Crystal  Symmetry  System  experiment  Theory  Remark  Result
ZrSn$_2$S$_6$  C2/m  free-standing 2D crystal, 1 ML  -  HSE06@PBE  -  ionization potential 7.23 eV
Ge$_4$H  -  free-standing 2D crystal, outermost H replaced by Cl  -  optB88-vdW  -  work function 6.04 eV
Ga$_2$AlNP$_2$(100)  Imm2  7.2 Å thick  -  PBEsol  -  ionization potential 5.08 eV
GaAl5P6  C2/m  -  -  PBE  -  energy of formation -0.31 eV per atom
BN  Fmm2  free-standing 2D crystal, 4-layer  BN (hexagonal (h-BN), P63/mmc): smallest direct gap 6.45 eV (film, doped, 300 K, photocurrent excitation spectroscopy)  revPBE  -  calculated smallest direct gap 4.130 eV
GaSe  P$\bar{6}$m2  free-standing 2D crystal, 2-layer  GaSe (single tetralayer (Se-Ga-Ga-Se), P-6m2): optical gap 3.3 eV (monolayer, cathodoluminescence)  HSE06@PBE  -  calculated band gap 2.20 eV
ordered Hf$_{0.5}$Ti$_{2.5}$CrN$_4$  I4/mmm  -  -  SCAN  not the ground state; doubtful: it includes the strain energy of another functional's geometry  energy of formation -1.59 eV per atom
Cu$_2$WS$_2$Se$_2$  P2  free-standing 2D crystal, 2-layer  -  LDA  -  ionization potential 5.65 eV
YAgGe  P31m  silicon substituting for germanium (Si$_{Ge}$) (next to 3 Ag and 6 Y), substitution level 1/9  -  PBEsol  -  density of states within about 0.4 eV of the Fermi level 0.188 states/eV per atom
zinc-blende NbN  F-43m  (110) surface, 13.5 Å film  -  PBE  -  surface energy 0.30 J/m²
TiCu  Pnma  -  TiCu (P4/nmm): formation enthalpy -19.2 kJ/mol (powder, high-temperature calorimetry)  PET-OMAD-S (machine-learned potential)  -  energy of formation -0.07 eV per atom
α-CsPbCl$_3$  -  -  volume 35.22 Å³/atom (diffraction)  PBE  -  volume 37.8 Å³ per atom
ordered PbS$_{0.8}$Se$_{0.2}$  I4/mmm  -  -  LDA  -  volume 25.4 Å³ per atom
TaP  P$\bar{6}$m2  -  -  PBEsol  -  elastic constant C33 445.3 GPa; elastic constant C44 215.3 GPa
CaHgGeSe$_3$  P$\bar{6}$  gallium substituting for germanium (Ga$_{Ge}$), substitution level 1/6  -  r²SCAN  -  lattice constant a 7.059 Å; lattice constant c 4.297 Å; mean distance from the doped site to its 3 nearest neighbours 2.306 Å; change in volume per atom -1.915 %
ordered CuIn$_{0.5}$Al$_{0.5}$O$_2$  C2/m  -  -  PBEsol  -  mean electron mass 0.53 electron masses
Mg$_3$ZnCd$_2$Te$_6$(010)  Cm  13.6 Å thick  -  HSE06@PBE  -  calculated smallest direct gap 2.487 eV
ordered W$_{0.5}$Mo$_{0.5}$O$_3$  Amm2  -  -  HSE06  -  calculated smallest direct gap 1.897 eV
SbNbSe$_4$  P2/m  free-standing 2D crystal, 2-layer  -  LDA  -  calculated band gap 0.00 eV
Mg$_2$CrMoO$_8$  Amm2  -  -  HSEsol  -  calculated band gap 3.96 eV
Cu$_2$ScInW$_4$O$_{16}$  C2  -  -  PBE  doubtful: it includes the strain energy of another functional's geometry  energy of mixing from CuInW2O8 and CuScW2O8 in the C2/c structure 0.452 meV/atom
ordered Hf$_{0.5}$Ti$_{0.5}$Si  P2$_1$/m  neutral native hafnium interstitial (Hf$_{i}$), simulation box of 32 atoms  -  vdW-DF-C09  -  density of states within about 0.4 eV of the Fermi level 0.385 states/eV per atom
rock-salt RbBr  Fm-3m  (001) surface, 10.2 Å film  -  SCAN  -  electron affinity 1.14 eV
RuAsP  Pmn2$_1$  -  RuAsP (loellingite, Pnnm): density 7.41 g/cm³ (298 K)  PBEsol  -  lattice constant a 2.913 Å; lattice constant b 6.031 Å; lattice constant c 5.270 Å; density 7.425 g/cm³; mean distance to the nearest neighbour 2.335 Å; shortest distance between two atoms 2.315 Å